DFT results

Ba2SiSe4 (space group P21/m, monoclinic) was studied in hybrid DFT (HSE06), where its calculated minimum direct band gap equals 3.26 eV. Within DFT (r2SCAN), SrIF (space group R-3m) is found to have a calculated minimum direct band gap of 3.58 eV. Within r²SCAN+rVV10, MgH2F4 (space group Fdd2, orthorhombic) is found to have a calculated minimum direct band gap of 8.56 eV. 2H-MoS2 (space group P63/mmc) was studied in hybrid DFT (HSE06), where its calculated minimum direct band gap equals 2.08 eV. Within r²SCAN+rVV10, GaSbO4 (space group P21/c, monoclinic) is found to have a calculated minimum direct band gap of 2.02 eV. Within HSE06+D3, PbF2 (space group Fm-3m, cubic) is found to have a calculated minimum direct band gap of 5.86 eV, a density of 7.91 g/cc and a decomposition energy ΔEd (compound minus competing phases) of -197 meV per atom. In the lab, PbF2 (Fm-3m) shows a band gap of 5.84 eV (298 K, reflectance) and a density of 7.79 g/cm³ (fluorite, single crystal, 300 K, X-ray density). Within hybrid DFT (HSE06), RbKCuP (space group Pbcm) is found to have a calculated minimum direct band gap of 1.93 eV. MgZn3Te4 (space group Pnma, orthorhombic) was studied in hybrid DFT (HSE06), where its calculated minimum direct band gap equals 2.44 eV. Experiment gives MgZn3Te4 (alloy, F-43m) a band gap of 2.4 eV (UV-vis-NIR transmittance). Within hybrid DFT (HSE06), gamma-ZnCl2 is found to have a calculated minimum direct band gap of 5.31 eV. Na5Sr2Sb3 (space group I4/mmm, tetragonal) was studied in hybrid DFT (HSE06), where its calculated minimum direct band gap equals 1.40 eV. Within hybrid DFT (HSE06), Mg8Os3SnH18 (space group Pm-3m) is found to have a calculated minimum direct band gap of 3.36 eV. TlTeF5 (space group P21/m) was studied in DFT (r2SCAN), where its calculated minimum direct band gap equals 5.49 eV.